Experiment gives ZnTe (F-43m) a formation enthalpy of -120 kJ/mol, or -0.61 eV/atom (298 K, thermochemical tables). Within PBE+D3(BJ), rock-salt zinc telluride [Fm-3m, No. 225] is found to have an energy of formation of -0.2 eV/atom.